Formula & Space group & System & Theory & Remark & Volume [Å³ per atom] & measured \\
\hline
aluminum & #225 & - & PET-OMAD-S (machine-learned potential) & - & 16.2 & volume = 16.41 Å³/atom (diffraction) \\
Pb$_{2}$SSe$_{2}$Sn$_{2}$Te & #123 & SL with (m, n) = (3, 3) & PET-OMat-S (machine-learned potential) & - & 29.8 & - \\
AlGaAs2 & P3m1 & 2 + 2 superlattice & MACE-MPA-0+D3(BJ) (machine-learned potential) & - & 22.9 & - \\
ordered HgTe$_{0.5}$Se$_{0.5}$ & #156 & SL with (m, n) = (4, 4) & Stillinger-Weber (force field) & - & 30.8 & - \\
GaPO4 & I-4 & - & SevenNet-0+D3(BJ) (machine-learned potential) & - & 14.8 & GaPO4 (P3121): volume = 12.74 Å³/atom (293 K, diffraction) \\
ZrTiSe4 & P-3m1 & 2 + 2 superlattice & GFN1-xTB (tight binding) & doubtful: it relaxed to a cell whose proportions differ from the given one's by over 8% & 21.7 & ZrTiSe4 (P2/m): volume = 23.13 Å³/atom (diffraction) \\
ordered Cd0.5Hg0.5Se0.25S0.25Te0.5 & Pmm2 & periodic 2/2 multilayer & Stillinger-Weber (force field) & - & 29.9 & - \\
Cu$_{3}$IrNiPt & #156 & SL with (m, n) = (2, 2) & DFT (PBE) & - & 13.2 & - \\
AsBiGa$_{4}$PSb & #8 & SL with (m, n) = (1, 1) & DFT (PBEsol) & - & 25.6 & - \\
AlAs$_{4}$Ga$_{2}$In & #6 & - & DFT (PBEsol) & - & 24.1 & - \\
ordered Ba$_{0.5}$Sr$_{0.5}$Cl$_{2}$ & #123 & SL with (m, n) = (1, 1) & r2SCAN meta-GGA & - & 30.7 & - \\
NbO$_{8}$Sc$_{2}$Ta & #65 & SL with (m, n) = (1, 1) & SevenNet-l3i5+D3(BJ) (machine-learned potential) & - & 12.1 & - \\
PdRh & Pmmm & 3 + 3 superlattice & DFT-LDA & - & 13.7 & - \\
CaLaPbSn5 & Pmm2 & 3 + 3 superlattice & DFT (PBEsol) & - & 26.7 & - \\
HfZrSn2O8 & P-1 & 1 + 1 superlattice & SevenNet-0 (machine-learned potential) & - & 12.9 & - \\
O$_{4}$SnTi & #51 & SL with (m, n) = (2, 2) & DFT (PBEsol) & - & 12.6 & - \\